DFT results

At the r²SCAN level, Ba3Ti2PbO9 in Cmmm (remark: doubtful) shows a hole effective mass (harmonic mean over directions) of 1.440 m_e.

According to PBE, ilmenite-type manganese metastannate ((0001) biaxial strain, ε_∥ = +3%, ε_⊥ = 0) has a largest local spin magnetic moment μ_spin of 4.461 Bohr magnetons, an E_strained − E_unstrained of 23.58 meV per atom and an average in-plane stress (tensile positive) of 9.848 GPa.

At the PBEsol level, InAgI2 in I4/mcm (under biaxial strain of +2% in the (110) plane) shows a calculated bandgap of 0.6 eV.

According to r²SCAN, SnInAu2 in P4mm (at 4 gigapascals) has a D(E) averaged from about 0.2 eV below to about 0.2 eV above E_F of 0.303 states/eV per atom and an average Fermi velocity of 10.94 10⁵ m/s.

According to SCAN, L21 Ni2MnGe has a net spin moment of 1.1 Bohr magnetons per atom.

At the rVV10 level, SnGe3Se3Te in Pm shows a volume of 27 A^3/atom.

At the PBE level, FeLaS3 in R3m (at 6 gigapascals) shows a ΔV/V_0 of -10.87 %.

At the PBE+rVV10L level, bcc silver shows a volume of 18 A^3/atom. Measurements on Ag (Fm-3m) find a volume of 17.05 Å³/atom (293 K, diffraction).